Calculated properties

Compound; Symmetry; System; Theory; Volume per atom [A^3/atom]; lab value
AlSb; P4/mmm; -; PBEsol; 24.8; AlSb (F-43m): volume = 28.86 Å³/atom (diffraction)
rhombohedral InGa3O6; #155; -; r2SCAN; 10.4; -
hexagonal AgInPCl; #187; at p = 6 GPa; SCAN; 22.9; -
orthorhombic HfTaV2Si4; #47; -; PBE; 14.9; -
trigonal Fe2Ni; #164; +2% isotropic strain within the (0001) plane; EAM (force field); 11.8; -
C3Si; P-4m2; -; r2SCAN; 8.0; -
MgSnN2; Pna21; -; PBEsol; 13.9; -
hexagonal Ga4Se3S; #187; -; PET-MAD-S 1.6+D3(BJ) (machine-learned potential); 23.6; -
tetragonal Ba2ScTaO6; #123; -; SevenNet-l3i5 (machine-learned potential); 14.5; -
wurtzite AlN; P63mc; +0.5% biaxial strain in the (10-10) plane; PBE; 10.7; unstrained AlN (P63mc): volume = 10.43 Å³/atom (diffraction)
trigonal Ge2SbAuTe5; #156; -; rev-vdW-DF2; 27.6; -
wurtzite CuCl; P63mc; +1.5% biaxial strain in the (0001) plane; PBE; 20.4; unstrained CuCl (P63mc): volume = 21.25 Å³/atom (diffraction)
B1 ScN; -; -; LAK; 11.7; volume = 10.94 Å³/atom (diffraction)
monoclinic Mg4S2SeTe; #10; -; PBEsol; 20.1; -
trigonal RuPtP2F2; #156; at p = 1.5 GPa; rev-vdW-DF2; 16.0; -
cubic NaAg3I4; #215; +1.5% isotropic strain within the (001) plane; PET-MAD-S 1.6 (machine-learned potential); 37.4; -